tetragonal barium peroxide (I4/mmm) / r²SCAN+rVV10 / volume: 16.3 Å^3/atom [measured: volume = 16.33 Å³/atom (diffraction)]
Mg<sub>3</sub>BSb<sub>3</sub> (P6<sub>3</sub>/m) / r²SCAN+rVV10 / volume: 33.5 Å^3/atom
Heusler Pd2MnGe (Fm-3m) / r2SCAN / volume: 14.8 Å^3/atom
Tm3Al5O12 (Ia-3d) / r2SCAN / volume: 10.5 Å^3/atom